Simulation summary

Crystal & Space group & Case & Method & Volume per atom [Å^3/atom] & experimental value \\
\hline
Ca$_{3}$NbCAs$_{2}$ & P$\bar{6}$m2, No. 187 & - & DFT (PBE) & 23.0 & - \\
rock-salt HfN & Fm-3m & at 3 GPa & DFT (PBEsol) & 11.3 & HfN (Fm-3m) at ambient pressure: volume = 11.53 Å³/atom (diffraction) \\
HfNb$_{3}$N$_{4}$ & Imm2, No. 44 & +2% (100) biaxial strain & DFT (PBE) & 11.2 & - \\
Bi$_{4}$SSe$_{3}$I$_{4}$ & Pm, No. 6 & - & PBE+D3(BJ) & 31.4 & - \\
ZrGeTe & P4/nmm & +1.2% uniaxial strain along [001] & DFT-LDA & 20.7 & unstrained ZrGeTe (P4/nmm): volume = 21.42 Å³/atom (diffraction) \\
PbSi$_{5}$C$_{6}$ & P3m1, No. 156 & - & r2SCAN meta-GGA & 11.5 & - \\
FeLa2BiO6 & R-3 & - & DFT (PBE) & 15.1 & - \\
Cd$_{2}$HgS$_{3}$ & I$\bar{4}$m2, No. 119 & +2% (001) biaxial strain & DFT (PBEsol) & 25.2 & - \\